Computed values

Task: estimate the DFT (PBEsol) result for HAlO$_{2}$ [Pa$\bar{3}$] (+0.8% uniaxial strain along [001]).
Answer: volume 6.8 Å³ per atom
Experiment gives unstrained HAlO2 (Pnma) a volume of 7.37 Å³/atom (diffraction).